According to MACE-MPA-0 (machine-learned potential), AuCu (Pm3̄m, #221) has a V/N of 15.1 Å^3/atom. Experiment gives AuCu (P4/mmm) a volume of 14.39 Å³/atom (diffraction).
According to GGA-PBEsol, CuCdSn₂Sb₄ (I4̄, #82) has a V/N of 31.5 Å^3/atom.